DFT results

When Ge2Bi2S5 in P-3m1, trigonal ((0001)-plane biaxial strain: -1.2%) is calculated with HSE, the computed Eg is 1.05 eV. When IrMo in Pnma, orthorhombic (-2% uniaxial deformation along [001]) is calculated with r²SCAN, the average volume per atom is 14.7 Å3/atom. When unstrained IrMo (Pmma) is measured, the volume is 14.64 Å³/atom (diffraction). When HfBaAs2 in P63/mmc, hexagonal is calculated with RPA@r2SCAN, the ΔHf is -1.17 eV/atom. When cubic perovskite SrFeO3 in Pm-3m is calculated with r²SCAN, the lattice parameter a is 3.834 Å, the mass density is 5.641 g/cm^3, the mean nearest-neighbour distance is 2.076 Å, the min. Sr–1NN distance is 2.711 Å and the longest Sr bond length in the first coordination shell is 2.711 Å. Experiment gives SrFeO3 (Pm-3m) a = 3.869 Å (perovskite type) and a density of 5.488 g/cm³ (perovskite, from unit-cell volume).